Calculated properties

Q: What does r²SCAN+rVV10 give for the (0001) face of NaHgAs7O18 (R3m, no. 160) (remark: may be polar)?
A: The specific surface energy is 0.86 J m-2.

Q: What does a calculation of effective masses (r²SCAN on HSE06's structure, without spin-orbit coupling) give for Sr7Sn23Sb2O32 (P1, no. 1) (remark: or more)?
A: The highest hole effective mass in any crystal direction is 50 m_0.

Q: What does r2SCAN give for the (011) surface of TmZrGa4 (Imm2)?
A: The specific surface energy is 1.27 J m-2.

Q: What does HSE06 give for GaRe3N6 (P6_322, no. 182)?
A: The calculated VBM–CBM gap is 0.98 eV.

Q: What does r2SCAN give for Co2H (Pbcn, no. 60)?
A: The shear modulus is 128 GPa and the E-modulus is 323 GPa.

Q: What does r2SCAN give for Nd5CSe4 (C2/m) (remark: 4f moments left out)?
A: The total magnetic moment per atom is 0.00 μB/atom.

Q: What does r²SCAN+rVV10 give for Cs9Rb10In(N3)20 (P1, no. 1)?
A: The formation enthalpy is -0.21 eV/atom.

Task: estimate the r²SCAN+rVV10 result for a neutral V_O center in dolomite-type SrSn(BO3)2.
Answer: ΔM_tot per vacancy 0.00 μ_B

Task: estimate the HSE06 result for MgAl2O4 (R-3m).
Answer: calculated minimum direct energy gap 4.24 eV

Task: estimate the r2SCAN result for Li3Ag4CuCd4In8S20 (I-4, no. 82).
Answer: electronic dielectric permittivity ε_el (r2SCAN meta-GGA) 6.51

Q: What does r2SCAN give for the (001) face of ordered Zn2In0.5Al2.5S6 (P1, no. 1)?
A: The specific surface energy is 0.52 J m-2.

Q: What does r2SCAN give for the (0001) face of La2Ir (R-3m, no. 166)?
A: The work function φ is 2.59 eV.

Q: What does r2SCAN give for a neutral V_O center in Ba2Ru3O10 (C2/m, no. 12) (under oxygen-rich conditions)?
A: The ΔE_f is 1.05 eV.

Q: What does r²SCAN+rVV10 give for Y2MgPo4 (Pnma)?
A: The bulk elastic modulus is 38 GPa.

Q: What does HSE06 with spin-orbit coupling where it matters, at 300 K give for CaNdAlO4 (Cmmm) (remark: without spin-orbit coupling)?
A: The n-type DOS effective mass m_d* at the HSE06 level is 0.50 m_0.

Task: estimate the r²SCAN+rVV10 result for Cu3Ge5P6 (I-43m).
Answer: formation enthalpy -0.04 eV/atom

Task: estimate the r²SCAN+rVV10 result for RbAsS6 (P2_1/m, no. 11).
Answer: mass density 2.66 g/cm3, E_compound − E_competing phases 45 meV atom⁻¹ and cohesive energy 3.15 eV/atom

Q: What does r²SCAN+rVV10 give for tetraindium triselenide (Pnnm, no. 58)?
A: The formation enthalpy is -0.55 eV/atom.

Task: estimate the PBEsol result for Ta3SiB4 (Pmmm, no. 47).
Answer: average volume per atom 10.5 Å³ per atom

Task: estimate the HSE06 result for ordered AcAs0.5P0.5 (P6_3/mmc, no. 194).
Answer: calculated minimum direct energy gap 0.82 eV

Task: estimate the r²SCAN+rVV10 result for AgCuMgSiTe4 (I-4, no. 82).
Answer: mass density 5.25 g/cm3, E_compound − E_competing phases 28 meV atom⁻¹ and cohesive energy 3.30 eV/atom

Task: estimate the r2SCAN result for TiBeGe (P6_3/mmc, no. 194).
Answer: calculated VBM–CBM gap 0.00 eV

Q: What does r2SCAN give for TlBiMoO5 (P-1, no. 2)?
A: The formation enthalpy is -1.68 eV/atom.

Q: What does r²SCAN+rVV10 give for the (100) face of ordered Sn0.75Ge0.25Se (Pm, no. 6) (against: TiO2) (remark: from the mean of two unlike faces)?
A: The ionization potential (semilocal DFT) is 4.69 eV and the semilocal EA is 3.92 eV.

Q: What does HSE06 give for AgAlO2 (Pna21)?
A: The calculated VBM–CBM gap is 2.39 eV.
In experiments on it, the band gap is 2.95 eV (powder).

Task: estimate the r²SCAN+rVV10 result for KYO2 (R-3m).
Answer: average volume per atom 15.8 Å³ per atom

Q: What does the study of doping limits (r²SCAN+rVV10, against HSE06's band edges) give for potassium trithioantimonate(III) (P2_13, no. 198)?
A: The p-type doping limit relative to the valence band maximum is 0.01 eV and the upper limit of the Fermi level under n-type doping, measured down from the CBM is 0.51 eV.

Task: estimate the HSE06 result for BiAsO4 (I41/a).
Answer: calculated minimum direct energy gap 4.59 eV, calculated E_g (with SOC) 3.86 eV, mass density 7.63 g/cm3 and E_compound − E_competing phases 17 meV atom⁻¹
Measurements on BiAsO4 (I41/a) find a density of 7.64 g/cm³ (tetrarooseveltite, scheelite type, from X-ray cell).

Task: estimate the r²SCAN+rVV10 result for the (0001) face of Ca2SnBr6 (R-3m, no. 166).
Answer: valence band maximum below the vacuum level 6.55 eV

Q: What does r2SCAN give for Hf2MnCo5B2 (P4/mbm)?
A: The calculated VBM–CBM gap is 0.00 eV.

Task: estimate the r2SCAN result for PbZn7Al16O32 (P-43m, no. 215).
Answer: total magnetic moment per atom 0.00 μB/atom

Q: What does r²SCAN+rVV10 give for TcTe7S4O27F (P1) (remark: the magnetic order is undecided)?
A: The total magnetic moment per atom is 0.10 μB/atom.